Simulation summary

| Formula | Symmetry | Case | Functional | Remark | Volume per atom [A^3/atom] | experiment |
|---|---|---|---|---|---|---|
| WMoSTe3 | P3m1 | +1.2% biaxial strain in the (0001) plane | rev-vdW-DF2 | - | 24 | - |
| tetragonal Rb$_2$PbCdCl$_6$ | #123 | - | AM05 | - | 33 | - |
| Ba2SnTiO6 | Amm2 | - | PET-OMAD-S (machine-learned potential) | - | 13 | - |
| orthorhombic Ta$_3$CN$_2$ | #38 | uniaxial strain ∥ [100]: +2.4% | PET-OMat-S (machine-learned potential) | - | 12 | - |
| CaPd5 | P6/mmm | -0.8% biaxial strain in the (0001) plane | SevenNet-0 (machine-learned potential) | - | 18 | unstrained CaPd5 (P6/mmm): volume 16.15 Å³/atom (diffraction) |
| Mn6PtAl2 | P-62m | at 5 GPa | SCAN | doubtful | 11 | - |
| W3Mo | P2/m | +1.5% uniaxial strain along [100] | SevenNet-l3i5 (machine-learned potential) | - | 16 | - |
| tetragonal LiSrGaP$_2$ | #119 | uniaxial strain ∥ [110]: +1% | DFT (PBEsol) | - | 19 | - |
| monoclinic MgZn$_3$SSe$_3$ | #6 | - | r2SCAN meta-GGA | - | 23 | - |
| trigonal Mo$_3$PdPt$_2$Si$_3$ | #156 | - | PET-OMat-S (machine-learned potential) | - | 18 | - |
| trigonal HfTi$_2$ZrN$_4$ | #156 | under 4.5 GPa pressure | MACE-MPA-0 (machine-learned potential) | - | 11 | - |
| trigonal Sn$_2$GeSe$_3$ | #164 | biaxial ε$_∥$ = -1.5%, (10$\bar{1}$0) plane | DFT (PBE) | - | 26 | - |